DFT results

PBE gives rutile GeO$_2$ (space group P4$_2$/mnm, tetragonal) (+1.6% (001) biaxial strain) a lattice constant a of 4.558 Å, a lattice constant c of 2.882 Å, a density of 5.804 g/cm³, a mean distance to the nearest neighbour of 1.897 Å, a shortest distance from O to its first shell of neighbours of 1.897 Å and a longest distance from O to its first shell of neighbours of 1.989 Å. In the lab, unstrained GeO2 (rutile, P42/mnm) shows a = 4.39, c = 2.86 Å and a density of 6.286 g/cm³ (293 K, X-ray). PBE predicts that Ge3Si5 (space group Amm2) (-1% biaxial strain in the (100) plane) has a volume of 21 Å³ per atom. PBEsol gives Mo a volume of 15 Å³ per atom. In experiments on Mo (Im-3m), the volume is 15.57 Å³/atom (diffraction). MACE-MPA-0 (machine-learned potential) gives Sn$_2$SrCaZr$_4$O$_{12}$ (space group I4/mmm, tetragonal) a formation energy of -2.9 eV per atom. PBEsol gives MnAu$_2$ (space group I4/mmm, tetragonal) (under 5 GPa) a density of states within about 0.2 eV of the Fermi level of 0.315 states/eV per atom, a mean Fermi velocity of 8.051 10⁵ m/s, a spin polarisation near the Fermi level of -0.69 % and a largest spin moment on one atom of 3.844 μB. In the lab, MnAu2 (tetragonal, I4/mmm) at ambient pressure shows an ordered moment of 3.04 μB (for Mn, 290 K). PBE gives Mg$_7$SiN$_6$ (space group Ibam, orthorhombic) (-1.6% (001) biaxial strain) an energy relative to the unstrained cell of 4.685 meV/atom and a mean in-plane stress, positive in tension of -4.012 GPa. r2SCAN gives MoAg (space group Cmmm, orthorhombic) (-2.4% (100) biaxial strain) a volume of 16 Å³ per atom. PBE predicts that Ga$_6$As$_2$PSb$_3$ (space group P31m, trigonal) (remark: without LO-TO splitting) has a highest zone-center phonon frequency of 323 cm⁻¹. LAK gives HfTaN$_2$ (space group P-6m2, hexagonal) a formation energy of -1.3 eV per atom. LDA predicts that Ga$_2$PAs (space group Ima2, orthorhombic) has a volume of 21 Å³ per atom. vdW-DF gives KLaHf$_2$O$_6$ (space group I-42m, tetragonal) (uniaxially strained by +3% along [001], zero transverse strain) a calculated smallest direct gap of 3.647 eV. PBE+U predicts that Pb$_3$HfTi$_2$O$_9$ (space group Cmm2, orthorhombic) has a hole mass (harmonic mean over directions) of 0.534 m_e. PBE+D3(BJ) predicts that SbSI (space group P2$_1$/m, monoclinic) has an energy relative to the Pnma structure of 35.14 meV/atom. PBE gives CoPdSi$_2$ (space group P2$_1$/m, monoclinic) (with the lattice vectors of PtPdSi$_2$) a density of states within about 0.2 eV of the Fermi level of 0.418 states/eV per atom. PBEsol predicts that a sheet of SnMgO$_2$ (remark: doubtful) has an electron affinity of 1.2 eV. PET-OMat-S (machine-learned potential) gives wurtzite BeO (space group P63mc) a volume of 7 Å³ per atom. When it is measured, the volume is 6.90 Å³/atom (diffraction).